Simulation summary

* SrZrO3 (space group Cmcm): GGA-PBEsol density 5.477 g/cm³, mean distance to the closest neighbouring atom 2.186 Å, a 8.140 Å, unit-cell parameter b 8.238 Å, lattice constant c 8.205 Å, d_min(Zr–any atom) 2.087 Å; vs measured: SrZrO3 (Pnma): density = 5.48 g/cm³
* monoclinic AlGa3P3As (space group No. 8): HSE06@PBE calculated minimum direct energy gap 2.138 eV
* cubic Cr3Ga (space group No. 223): r²SCAN enthalpy of formation 0.15 eV atom⁻¹; vs measured: formation enthalpy = -47.2 kJ/mol (powder, 298 K, direct synthesis calorimetry)
* monoclinic Pd2GeSi (space group No. 4): r²SCAN (remark: doubtful: it relaxed to a cell whose proportions differ from the given one's by over 8%) average volume per atom 16.0 Å3/atom